Computed values

Calculations on Sr3SSe2 [P-3m1, #164] with rev-vdW-DF2 yield a calculated widest gap near the Fermi level of 2.512 eV and a calculated gap between filled and empty levels of 2.512 eV.
Calculations on a HfZrAsP(11-20) slab [P-3m1, #164] (d_slab = 5.5 Å) with GGA-PBEsol yield a work function of 4.08 eV.
With r²SCAN, we obtain for the Rh_Ir defect in LaIrO4 [P21/c, #14] (1 out of 4) (remark: doubtful: the cells may be in different spin or electronic states, so their differences needn't come from the stated change) a substitution energy of -0.34 eV.
Calculations on the neutral v_Hf defect (20-fold site) in Hf3Pd2Al7 [C2/m, #12] (36-atom supercell, elemental reference states) with GGA-PBEsol (remark: doubtful: it relaxed to a cell whose proportions differ from the given one's by over 8%) yield a formation energy of 3.51 eV.
Calculations on Zr3Sn [Pm-3m, #221] with GGA-PBEsol yield a density of states within about 0.4 eV of the Fermi level of 1.236 states/eV per atom.
With rSCAN, we obtain for the neutral Ni_Pt defect in Hf3Pt2NiAl3 [P31m, #157] (27-atom host supercell) a density of states within about 0.4 eV of the Fermi level of 0.337 states/eV per atom.
Calculations on the B_Si defect (site 3 of 6) in GeSi3 [P3m1, #156] (1 out of 24) with GGA-PBEsol yield a substitution energy of 0.70 eV.
With HSE06+D3(BJ), we obtain for the Ga_Zr defect in 1T-ZrTe2 (11.1% Ga doping) a density of states within about 0.4 eV of the Fermi level of 0.203 states/eV per atom.
Calculations on Sn substituting for Ge in Ag2GeS3 [Cmc21] (1 in 6) with HSE yield a calculated widest gap near the Fermi level of 1.620 eV and a calculated gap between filled and empty levels of 1.620 eV. In the lab, Ag2GeS3 (Cmc21) shows an optical gap of 2.04 eV (extrapolated as for an indirect gap, at an unstated temperature, by diffuse reflectance, on a polycrystalline sample).
With GGA-PBEsol, we obtain for Ti2Ni12AlGa [I4/mmm, #139] a density of states within about 0.4 eV of the Fermi level of 0.802 states/eV per atom, a shear modulus (Hill average) of 97.42 GPa, a Young's modulus (Hill average) of 253.4 GPa, a highest zone-centre vibration of the computed cell of 340.4 cm⁻¹, an energy of mixing from TiNi6Ga and TiNi6Al in the P4/mmm structure of 0.758 meV/atom and a Poisson's ratio (Hill average) of 0.301.
With HSE, we obtain for the neutral v_O defect (site 1 of 9) in GaAlO3 [Cm, #8] (30-atom host supercell) a mean outward shift of the defect site's first shell of neighbours of -0.126 Å and a largest shift of a host atom of 0.257 Å.
With r²SCAN+rVV10, we obtain for NbCr2Se5S [Cm, #8] a density of states within about 0.4 eV of the Fermi level of 0.356 states/eV per atom, a spin polarisation near the Fermi level of 43.65 %, a largest spin moment on one atom of 2.950 μB and an energy of mixing from NbCr2Se6 and NbCr2S6 in the C2/m structure of -4.217 meV/atom.
With TASK, we obtain for a (010) thin film of Cd4ZnS5 (slab thickness ca. 10 Å, Miller indices {110} referred to the underlying cubic lattice) a calculated smallest direct gap of 3.055 eV.
With HSE, we obtain for the (010) surface of Mg2Cd3Se2Te3 [Cm] (4.5 Å film) a mean distance to the nearest neighbour of 2.603 Å, a distance between the film's outermost nuclei of 3.041 Å and a shortest distance between two atoms of 2.488 Å.
With DFT-LDA, we obtain for an oP10-CrB4(001) slab (d_slab = 7.1 Å) a density of states within about 0.2 eV of the Fermi level of 0.378 states/eV per atom, a spin polarisation near the Fermi level of -12.72 % and a largest spin moment on one atom of 1.057 μB.
With PET-MAD-S 1.6 (machine-learned potential), we obtain for Na5AuBr2Cl2 [C2/m, #12] a shear modulus (Hill average) of 13.29 GPa, a Young's modulus (Hill average) of 33.49 GPa, a highest zone-centre vibration of the computed cell of 193.7 cm⁻¹, an energy of mixing from Na5AuCl4 and Na5AuBr4 in the C2/m structure of 3.656 meV/atom, a Poisson's ratio (Hill average) of 0.260 and a longitudinal speed of sound in a polycrystal of 3.339 km/s.
Calculations on an YNiP2(100) slab [I-4m2, #119] (d_slab = 7.5 Å) with PBEsol+DMFT yield a largest lasting moment of a d shell in the paramagnet of 0.043 μB, a largest instantaneous moment of a d shell of 0.990 μB and a mass enhancement of the quasiparticles of 1.065.
Calculations on a neutral N vacancy in Ca2PtAuN [P4/mmm] (30-atom cell, from the pure elements) with HSE (remark: doubtful: it includes the strain energy of another functional's geometry) yield a formation energy of 0.74 eV.
With PET-MAD-S 1.6 (machine-learned potential), we obtain for the P_S defect (site 3 of 5) in MgPb2Sn2S5 [R3m, #160] (1 out of 15) a substitution energy of 1.52 eV.
Calculations on V12MnAl3 [Pmmm, #47] with GGA-PBEsol yield a density of states within about 0.4 eV of the Fermi level of 1.140 states/eV per atom.
Calculations on AcCN2F [P21/m, #11] with HISS yield a calculated smallest direct gap of 5.466 eV and a hole mass (harmonic mean over directions) of 0.951 m_e.
Calculations on CoTeBr [R3m] with HISS yield an electron effective mass of 0.63 m_e.
With GGA-PBEsol, we obtain for Pb substituting for Sn in alpha-Sn [Fd-3m] (1 in 32) a density of states within about 0.4 eV of the Fermi level of 0.099 states/eV per atom.
With r²SCAN+rVV10, we obtain for ScV3B8 [P6/mmm] a density of states within about 0.4 eV of the Fermi level of 0.294 states/eV per atom.